{"formula": "monoclinic NiO4W", "xc": "HSE06+D3", "remark": "D3 may have made this false; the highest of several in any direction", "LO phonon at Γ [cm⁻¹]": 934}
{"formula": "half-Heusler ZrCoSb", "sg": "F-43m", "xc": "PBE+D3", "isotropic shear modulus [GPa]": 85.8, "isotropic Young's modulus [GPa]": 216, "isotropic Poisson's ratio": 0.257, "elastic constant C11 [GPa]": 292, "elastic constant C12 [GPa]": 75.6, "elastic constant C13 [GPa]": 75.6, "measured": "Young's modulus = 207 GPa (half-Heusler, polycrystal, PEM)"}
{"formula": "hexagonal CuDyGe", "sg": "P6_3mc", "xc": "PBEsol", "lattice constant a [Å]": 4.209, "lattice constant c [Å]": 7.086, "measured": "a = 4.231, c = 7.179 Å (polycrystal, 300 K, powder XRD)"}
{"formula": "Ba2GdNbO6", "sg": "I4/m", "xc": "RPBE", "spin moment of Gd [μB]": 6.79}
{"formula": "cubic I6Rb2Te", "sg": "Fm-3m", "xc": "PBEsol", "lattice constant a [Å]": 11.518}
{"formula": "cubic spinel CdCr2O4", "xc": "PBE0", "remark": "without LO-TO splitting", "highest zone-center phonon [cm⁻¹]": 706, "measured": "highest zone-centre phonon = 647 cm⁻¹ (cubic spinel, single crystal, 290 K, Raman scattering)"}
{"formula": "ilmenite-type CoO3Ti", "xc": "HSEsol", "remark": "the highest of several in any direction", "LO phonon at Γ [cm⁻¹]": 784}
{"formula": "cubic Cd2O7Re2", "sg": "Fd-3m", "xc": "revTPSS", "volume [Å³ per atom]": 12.2, "measured": "volume = 12.13 Å³/atom (diffraction)"}
{"formula": "spinel CdIn2S4", "xc": "RPBE", "volume [Å³ per atom]": 24.7, "measured": "volume = 22.48 Å³/atom (diffraction)"}
{"formula": "cotunnite-type CaH2", "sg": "Pnma", "xc": "HSE06", "volume [Å³ per atom]": 11.8, "measured": "volume = 11.98 Å³/atom (diffraction)"}
{"formula": "orthorhombic MgSe4SnSr", "sg": "Fdd2", "xc": "vdW-DF2", "formation energy [eV per atom]": -1.16}
{"formula": "WAl4", "sg": "Cm", "xc": "r2SCAN, corrected for spin-orbit coupling", "formation energy [eV per atom]": -0.14}
{"formula": "monoclinic Ba2O7Si2Zn", "sg": "C2/c", "xc": "r2SCAN+D3", "remark": "of the electrons alone, at long wavelengths", "refractive index": 1.73, "birefringence": 0.0237}
{"formula": "cubic GaSb", "xc": "vdW-DF-cx", "longitudinal speed of sound [km/s]": 4.04, "transverse speed of sound [km/s]": 2.33, "Debye temperature [K]": 249, "measured": "longitudinal speed of sound = 4.3 km/s, transverse speed of sound = 2.52 km/s, Debye temperature = 266 K"}
{"formula": "tetragonal ADA (AsH6NO4)", "xc": "HSEsol", "volume [Å³ per atom]": 9.3, "measured": "volume = 9.53 Å³/atom (diffraction)"}
{"formula": "orthorhombic O21Pb4Se6V2", "sg": "Fdd2", "xc": "r2SCAN+rVV10, corrected for spin-orbit coupling", "computed least direct gap [eV]": 2.46}
{"formula": "diamond (C)", "xc": "vdW-DF-cx", "isotropic shear modulus [GPa]": 519, "isotropic Young's modulus [GPa]": 1118, "isotropic Poisson's ratio": 0.0766, "elastic constant C11 [GPa]": 1053, "elastic constant C12 [GPa]": 134, "elastic constant C13 [GPa]": 134, "measured": "shear modulus = 535.7 GPa (diamond), Young's modulus = 1000 GPa (diamond, 298 K), Poisson's ratio = 0.07 (diamond, CVD), C11 = 1076 GPa (diamond, single crystal, 293 K, ultrasonic), C12 = 124 GPa (cubic, single crystal)"}
{"formula": "Zn2PN3", "sg": "Cmc21", "xc": "rVV10", "computed least direct gap [eV]": 3.05}
{"formula": "triclinic AgBiP2S6", "sg": "P-1", "case": "geometry optimized at the r²SCAN+rVV10 level", "xc": "G0W0@HSE06", "computed least direct gap [eV]": 2.47, "measured": "band gap = 1.7 eV (powder, 295 K, diffuse reflectance)"}
{"formula": "hexagonal HoMnO3", "sg": "P6_3cm", "xc": "optB88-vdW", "remark": "4f moments left out", "spin moment of Mn [μB]": 3.05, "measured": "ordered moment = 3.1 μB (for Mn, roughly, at 2 K, by neutron diffraction, on a powder)"}
{"formula": "tetragonal ClLaO", "xc": "LDA", "computed band gap [eV]": 3.80}
{"formula": "CdI2-type MgI2", "sg": "P-3m1", "xc": "HSE06, corrected for spin-orbit coupling", "computed least direct gap [eV]": 4.43}
{"formula": "chromite (Cr2FeO4)", "xc": "revPBE", "magnetic moment [μB per atom]": 0.29, "measured": "saturation moment per atom = 0.12 μB (spinel, 4.2 K, at 10 kOe)"}
{"formula": "cubic ordered Ba0.5Sr0.5TiO3", "sg": "Fm-3m", "case": "geometry: r2SCAN", "xc": "HLE17", "computed band gap [eV]": 1.98, "measured": "Ba0.5Sr0.5TiO3 (alloy, Pm-3m): optical gap = 3.96 eV (film)"}
{"formula": "baryte (BaO4S)", "xc": "PET-MAD (a learned potential that was trained on r2SCAN), at its own relaxed structure and not DFT's", "formation energy [eV per atom]": -2.47, "measured": "formation enthalpy = -1473.2 kJ/mol (298 K)"}
{"formula": "rock salt OV", "xc": "PBE", "formation energy [eV per atom]": -1.66, "measured": "formation enthalpy = -431 kJ/mol, or -2.23 eV/atom (NaCl type)"}
{"formula": "PbB4O7", "sg": "Pmn21", "xc": "r2SCAN+D3", "volume [Å³ per atom]": 8.5, "measured": "volume = 8.58 Å³/atom (293 K, diffraction)"}
{"formula": "rhombohedral LiNbO3", "sg": "R3c", "xc": "LDA", "formation energy [eV per atom]": -2.88, "measured": "formation enthalpy = -1338 kJ/mol"}
{"formula": "tetragonal KN3", "case": "geometry: r2SCAN", "xc": "r2SCAN with independent particles and G0W0's gap", "electronic permittivity": 2.63, "measured": "electronic permittivity = 2.3"}
{"formula": "rock salt CsF", "sg": "Fm-3m", "xc": "RPBE", "remark": "of the electrons alone, at long wavelengths", "refractive index": 1.47, "birefringence": 0.000, "measured": "refractive index = 1.48 (at 390 nm)"}
{"formula": "lorandite (AsS2Tl)", "case": "geometry optimized at the r²SCAN+rVV10 level", "xc": "B3LYP", "remark": "it relaxed far from the starting structure", "computed band gap [eV]": 2.66, "measured": "band gap = 1.8 eV (lorandite)"}
{"formula": "PdGa", "sg": "P213", "xc": "OFR2", "volume [Å³ per atom]": 14.6, "measured": "volume = 14.68 Å³/atom (295 K, diffraction)"}